Calculations on ReNiBi in F-43m, No. 216 with RPBE yield a K_0 of 115 GPa.
With MACE-MPA-0 (machine-learned potential), we obtain for NdGaGe in P-6m2 (remark: not the ground state) a polycrystalline shear modulus in the Voigt-Reuss-Hill approximation of 46.34 GPa, a VRH Young's modulus of 114.2 GPa, a single-crystal elastic constant C11 of 127.4 GPa, a single-crystal elastic constant C12 of 48.67 GPa, a single-crystal elastic constant C13 of 40.28 GPa and a single-crystal elastic constant C33 of 127.7 GPa.
Calculations on VMnFe4 in P-6m2, No. 187 with DFT (PBEsol) (remark: doubtful) yield a spin polarization around the Fermi energy of 0.64 % and a highest spin moment of any atom of 2.742 μB.
Calculations on PbSb2O6-type SrSb2O6 in P-31m with DFT (PBE) (remark: without LO-TO splitting) yield a maximum zone-center phonon frequency (no LO-TO splitting) of 629 1/cm.
Calculations on In3P2As in C222_1, No. 20 with GFN1-xTB (tight binding) yield a polycrystalline longitudinal sound velocity of 4.288 km s⁻¹, a polycrystalline transverse sound velocity of 2.074 km s⁻¹ and a θ_D from elastic constants of 231.2 K.
Calculations on RuNi in P4/mmm (+1.5% uniaxial strain along [100]) with PET-OMat-S (machine-learned potential) yield a ΔE vs. the undeformed cell of 1.776 meV per atom and a longitudinal stress in uniaxial tension (+) or compression (−) of 3.001 GPa.
Calculations on Nb2CoNiSi2 in R-3m, No. 166 with DFT (PBEsol) yield a heat of formation of -0.2 eV per atom.
Calculations on HgPtAs2 in R3m, No. 160 with DFT (PBEsol) yield a theoretical band gap of 0.0 eV.
Calculations on Zn4Se2STe in Pm, No. 6 ((010) biaxial strain, ε = +0.75%) with DFT (PBE) yield a theoretical direct band gap of 0.744 eV.
Calculations on InLiO in P4_222, No. 93 with DFT (r2SCAN) yield a ρ of 4.601 g cm⁻³, an average nearest-neighbor distance of 1.954 angstrom, a unit-cell parameter a of 6.361 angstrom, a lattice parameter c of 4.915 angstrom and an average nearest-neighbor distance at the 2-coordinate Li site of 1.804 angstrom.
With DFT-LDA, we obtain for PbGa2O4 in Cc, No. 9 (under biaxial strain of +1.5% in the (001) plane, other dimensions fixed) a ΔE vs. the undeformed cell of 3.541 meV per atom and a mean in-plane stress (negative in compression) of 2.483 GPa.
With PET-OMat-S (machine-learned potential), we obtain for Pd2FeCo in Pmm2, No. 25 a polycrystalline shear modulus in the Voigt-Reuss-Hill approximation of 46.18 GPa, a VRH Young's modulus of 126.7 GPa, a Poisson's ratio (Voigt–Reuss–Hill average) of 0.371, a polycrystalline longitudinal sound velocity of 4.755 km s⁻¹, a polycrystalline transverse sound velocity of 2.151 km s⁻¹ and a θ_D from elastic constants of 302.3 K.
With DFT (PBEsol), we obtain for Co2GeSi in P2_1/m, No. 11 (lattice fixed to that of Pd2GeSi) an average nearest-neighbor distance of 2.410 angstrom and an average nearest-neighbor distance at the 10-coordinate Co site of 2.703 angstrom.
Calculations on SrNiSe2O6 in C2/c, No. 15 with PBE+U yield a heat of formation of -1.8 eV per atom.
Calculations on TiSi2O6 in C2, No. 5 with r2SCAN0 yield a theoretical direct band gap of 7.329 eV.
Calculations on TiIr3O8 in C2/m, No. 12 (P = 2.5 GPa) with vdW-DF yield a N(E) within ~0.4 eV of E_F of 0.437 states/eV per atom.
With SevenNet-l3i5 (machine-learned potential), we obtain for Hg4SeTe3 in P3m1, No. 156 a heat of formation of -0.2 eV per atom.
With HSEsol, we obtain for a sheet of HfS2 a theoretical band gap of 1.9 eV.
Calculations on BaSnTi2O6 in P4/mmm, No. 123 with DFT (PBEsol) yield a cell volume per atom of 12 Å³ per atom.
With DFT-LDA, we obtain for GeSb2S4 in R3m, No. 160 (under uniaxial strain of +0.5% in the [0001] direction) (remark: doubtful: the gap is so narrow that the bands may be inverted) an orientationally averaged effective hole mass (harmonic average) of 0.169 m0.
With DFT (PBEsol), we obtain for elpasolite Cs2NaYCl6 a polycrystalline shear modulus in the Voigt-Reuss-Hill approximation of 11.73 GPa, a VRH Young's modulus of 29.76 GPa, a single-crystal elastic constant C11 of 44.11 GPa, a single-crystal elastic constant C12 of 10.12 GPa and a single-crystal elastic constant C44 of 9.11 GPa.
With DFT (PBEsol), we obtain for dolomite-type BaB2TiO6 a heat of formation of -2.9 eV per atom.
Calculations on HfSn3O8 in Pm with DFT (PBE) yield a unit-cell parameter a of 5.923 angstrom, a b lattice parameter of 3.995 angstrom, a lattice parameter c of 9.522 angstrom, a ρ of 4.884 g cm⁻³, an average nearest-neighbor distance of 1.996 angstrom and an angle between the a and c axes of the conventional cell of 90.54 deg.
Calculations on CuMnO2 in P-1, No. 2 (P = 4.5 GPa) with DFT (PBE) yield a unit-cell parameter a of 2.860 angstrom, a b lattice parameter of 3.086 angstrom, a lattice parameter c of 5.906 angstrom, a ρ of 5.523 g cm⁻³ and an average nearest-neighbor distance of 1.858 angstrom. Measurements on CuMnO2 (crednerite, C2/m) at ambient pressure find a density of 5.46 g/cm³ (calculated from X-ray cell). Measurements on CuMnO2 (P-1) find a = 2.88 Å (2 K, neutron powder diffraction, on the paper's own axes).
With revPBE, we obtain for Ga3PAs2 in Imm2, No. 44 a conduction-band effective mass of 0.07 m0.
Calculations on In2O in Pn-3m, No. 224 with DFT (r2SCAN) yield a cell volume per atom of 21 Å³ per atom.
Calculations on Ru2FeTa in Fm-3m, No. 225 with DFT-LDA yield a N(E) within ~0.2 eV of E_F of 0.842 states/eV per atom, a mean magnitude of the group velocity on the Fermi surface of 2.958 10⁵ m/s, a spin polarization around the Fermi energy of -13.23 % and a highest spin moment of any atom of 3.037 μB.
With DFT (PBEsol), we obtain for rutile ZnF2 in P4_2/mnm, No. 136 a cell volume per atom of 12 Å³ per atom. Experimentally, it has a volume of 11.56 Å³/atom (293 K, diffraction).
With HSE06@PBE, we obtain for zinc-blende InP in F-43m, No. 216 a theoretical direct band gap of 1.090 eV. When it is measured, the band gap is 1.35 eV (sphalerite, at Γ).
Calculations on AlGa3O6 in Cm, No. 8 with DFT (PBEsol) yield a unit-cell parameter a of 12.15 angstrom, a b lattice parameter of 3.007 angstrom, a lattice parameter c of 5.777 angstrom, a ρ of 5.386 g cm⁻³, an average nearest-neighbor distance of 1.858 angstrom and an angle between the a and c axes of the conventional cell of 104.0 deg.
With rev-vdW-DF2, we obtain for Mn2NiCu in R3m, No. 160 ([0001]–[11-20] shear strain: +3.6%) a N(E) within ~0.2 eV of E_F of 1.231 states/eV per atom and a mean magnitude of the group velocity on the Fermi surface of 2.452 10⁵ m/s.
With DFT (PBEsol), we obtain for BaPbZr2O6 in Pmm2, No. 25 a heat of formation of -3.0 eV per atom.